Simulation summary

With r2SCAN+rVV10, we obtain for GdZn2RuN16H32Cl8 (space group P2/m) a theoretical VBM–CBM gap of 0.00 eV.
With HSE06, we obtain for Tm4Y3P3S6 (space group P31m) (remark: 4f levels left out) a theoretical smallest direct gap of 2.11 eV and a theoretical energy gap including spin-orbit interaction of 1.04 eV.
Calculations on a (0001)-oriented surface of Ru3Pt2 (space group R-3m, #166) with r2SCAN yield a surface formation energy of 1.31 J m-2.
Calculations on VAs (vanadium arsenide) (space group P63/mmc, #194) with r2SCAN+rVV10 yield a formation energy per atom of -0.56 eV per atom.
Calculations on a (0001)-oriented surface of TaW2Mo2 (space group R-3m, #166) with r2SCAN yield a surface formation energy of 3.58 J m-2.
Calculations on Cu3B5O9 (space group P212121, #19) with r2SCAN yield a volume per atom of 9.1 Å3/atom.
Calculations on MgCdZn2Be4Te8 (space group P1, #1) with HSE06 yield a theoretical VBM–CBM gap of 2.79 eV.
Calculations on EuAu2In4 (space group Pnma, #62) with r2SCAN yield a volume per atom of 23.4 Å3/atom. In experiments on EuAu2In4 (Pnma), the volume is 23.12 Å³/atom (293 K, diffraction).